DFT (PBE) predicts that Nb$_2$TiCN$_2$ in P$\bar{3}$m1 has a volume per atom of 10.6 Å³/atom. DFT (PBEsol) gives Ni$_2$GeSi in Pmm2 a volume per atom of 12.1 Å³/atom. SevenNet-0 (machine-learned potential) gives cubic SnBaO$_3$ in Pm$\bar{3}$m a volume per atom of 14.7 Å³/atom. Experimentally, it has a volume of 13.87 Å³/atom (diffraction). DFT (PBEsol) gives zinc-blende InSb in F-43m a volume per atom of 34.7 Å³/atom. As measured, it has a volume of 33.98 Å³/atom (diffraction). DFT (PBE) gives InAlSc$_4$N$_6$ in Cmmm a volume per atom of 11.3 Å³/atom. DFT (PBEsol) predicts that HfZr3N4 in P-6m2 has a volume per atom of 11.7 Å³/atom. MEAM (force field) predicts that Ni$_2$CoFe in P4mm has a volume per atom of 11.2 Å³/atom. SevenNet-l3i5 (machine-learned potential) gives WNiO$_4$ in P2/c (remark: not the ground state) a volume per atom of 11.2 Å³/atom. As measured, it has a volume of 10.65 Å³/atom (diffraction). PBE+D3(BJ) predicts that Cd3HgCl5Br3 in Cm has a volume per atom of 26.8 Å³/atom. MACE-MPA-0 (machine-learned potential) gives Cd$_3$ZnSSeTe$_2$ in Pmm2 a volume per atom of 30.5 Å³/atom. DFT (PBE) gives ZnMgSe$_2$ in P6$_3$mc a volume per atom of 25.3 Å³/atom. MEAM (force field) predicts that MoPt2-type Pt$_2$V has a volume per atom of 14.4 Å³/atom. In the lab, it shows a volume of 14.39 Å³/atom (diffraction). r2SCAN+D4 gives AlCl3 in C2/m a volume per atom of 22.4 Å³/atom. Experiment gives it a volume of 22.09 Å³/atom (diffraction). DFT (PBE) gives InBNP in P3m1 a volume per atom of 14.1 Å³/atom. PET-OMat-S (machine-learned potential) gives tetragonal YOF in P4/nmm a volume per atom of 13.6 Å³/atom. As measured, YOF (R-3m) has a volume of 13.10 Å³/atom (diffraction). revPBE+D3 gives hexagonal ZnS a volume per atom of 19.7 Å³/atom. When ZnS (P63mc) is measured, the volume is 19.81 Å³/atom (diffraction).